According to r²SCAN, tetragonal KBa4PbGe2 in I4/mcm has an average volume per atom of 41 Å3/atom.

At the r²SCAN level, cubic Ca2Os2O7 in Fd-3m shows an average volume per atom of 12 Å3/atom. In experiments on Ca2Os2O7 (Imma), the volume is 12.22 Å³/atom (diffraction).